isotropic Eliashberg theory in r2SCAN gives hexagonal LiN₂ [P6₃/mmc, #194] a superconducting temperature by isotropic Eliashberg theory of 0.1 K. r2SCAN+rVV10 predicts that tetragonal SrAl₂S₄ [I422, #97] has a highest vibration at Γ, without the longitudinal shift of 520 cm⁻¹, a strongest Raman line between 120 and 400 cm⁻¹ of 373 cm⁻¹, a scattering efficiency of the strongest Raman line between 120 and 400 cm⁻¹ of 516.4 10⁻⁹ per cm and steradian, a scattering efficiency of all the Raman lines between 120 and 400 cm⁻¹, longitudinal ones aside of 821.5 10⁻⁹ per cm and steradian and a share of the strongest Raman line between 120 and 400 cm⁻¹ in the spectrum's area of 59 %. r2SCAN meta-GGA gives tetragonal PrW₄C₄ [I4/m, #87] (remark: 4f moments left out) a net moment of 0.0 μB per atom. HSE06 hybrid DFT gives orthorhombic CsGaSBr₂ [Pca2₁, #29] a calculated least direct gap of 4.40 eV. r2SCAN+rVV10 predicts that monoclinic LaBi₃S₆ [P2₁/m, #11] has a density of 6.13 g/cm³, an energy above competing phases of 3 meV/atom and a cohesive energy of 4.01 eV/atom. r2SCAN+rVV10 gives tetragonal Ba₂SrHg₂ [I4/mmm, #139] an energy of formation of -0.5 eV per atom. r2SCAN, for the best-conducting or the mean polarisation gives tetragonal ThSiS [I4/mmm, #139] (remark: above a zero of ε1 at 1.48 eV that is too damped to count) an energy of the lowest plasmon for the best-conducting or the mean polarisation of 17.45 eV. r2SCAN+rVV10, for the best-conducting or the mean polarisation gives hexagonal Mg₂GaN [P6₃/mmc, #194] an energy of the lowest plasmon for the best-conducting or the mean polarisation of 6.31 eV. r2SCAN meta-GGA predicts that rhombohedral ordered Hf₀.₂₅Zr₀.₇₅Fe₂ [R3m, #160] has a volume of 15 Å³ per atom. r2SCAN+rVV10 gives monoclinic K₂TiOS₂ [C2/c, #15] an energy of formation of -2.0 eV per atom. optB86b-vdW gives monoclinic SnO [C2/c, #15] a volume of 21 Å³ per atom. In experiments on SnO (P4/nmm), the volume is 17.46 Å³/atom (diffraction). HSE06 hybrid DFT gives trigonal Mo₂PoO₈ [P3̄m1, #164] a calculated least direct gap of 4.71 eV.